Computed values

vdW-DF-cx gives V2O5 [P-1, #2] (ε = +2% along [100], all other strain components zero) a calculated smallest direct gap of 1.896 eV. As measured, unstrained V2O5 (Pmmn) has a smallest direct gap of 2.3 eV (powder, diffuse reflectance).